DFT results

* Tb3Ni2Ga9 (space group Immm): r²SCAN ρ_calc 8.35 g cm⁻³, decomposition energy (negative if stable) 27 meV/atom, DOS(E_F) 0.31 per eV per atom
* Ba2Zn3F10 (space group C2/m): r²SCAN+rVV10 ρ_calc 5.47 g cm⁻³, decomposition energy (negative if stable) -2 meV/atom, atomisation energy per atom 4.52 eV/atom
* Li3LaBi2 (space group P-3m1): r²SCAN+rVV10 ρ_calc 6.60 g cm⁻³, decomposition energy (negative if stable) -32 meV/atom, atomisation energy per atom 3.24 eV/atom
* Zn2GeSe4 (space group I-42m): r²SCAN+rVV10 maximum phonon frequency ω_max at the Gamma point (no NAC) 279 cm^-1, phonon frequency ω of the strongest Raman-active mode with 120 < ω < 400 cm⁻¹ 209 cm^-1, scattering efficiency S of the strongest band at Raman shifts from 120 to 400 cm⁻¹ 2646.3 10⁻⁹ per cm and steradian, peak area of the strongest Raman mode in the 120–400 cm⁻¹ region normalized to the area of the entire spectrum 39 %, total Raman scattering efficiency in the 120–400 cm⁻¹ range (excluding LO modes) 5894.7 10⁻⁹ per cm and steradian
* BaLa4Ti4O15 (space group P3c1): G₀W₀@r²SCAN (remark: or more) G₀W₀ conduction-band effective mass in the heavy-mass direction 50 m₀
* MgSn2O5 (space group Cmcm): r²SCAN m*_DOS,e 0.30 m₀, density of states effective mass of holes m_dh 5.58 m₀, minimum CB to CB+1 separation ΔE_min around the CBM 1.95 eV, electron effective mass in the lightest direction 0.30 m₀, maximum directional electron effective mass 0.32 m₀, splitting between the spin-up and spin-down conduction band minima 0.00 eV
* 2H-TaS2: optB86b-vdW V/N 19.1 Å³/atom [experiment: volume = 19.18 Å³/atom (diffraction)]
* olivine-type LiNiPO4: HSE06, on the structure from r²SCAN+U, of the electrons alone, at long wavelengths birefringence Δn 0.024, RI 1.727 [experiment: refractive index = 1.698 (single crystal, at 632.8 nm, least principal value, Brewster angle)]